Calculated properties

PBEsol run on NbAs2 in C2/m, (100) surface, 12.1 Å film finished: electron work function = 4.68 eV
PBE run on Nb2SnS in Imm2, (010) surface, 7.1 Å film finished: electron work function = 4.02 eV
r2SCAN run on Ti in P6/mmm, (0001) surface, 9.3 Å film finished: electron work function = 3.36 eV; vs lab value: Ti (P63/mmc): work function = 4.45 eV ((0001) face)
PBE run on bcc Fe in Im-3m, cubic, (001) surface, 9.8 Å thick film finished: electron work function = 3.41 eV; vs lab value: work function = 4.68 eV (bcc, single crystal, (001) face)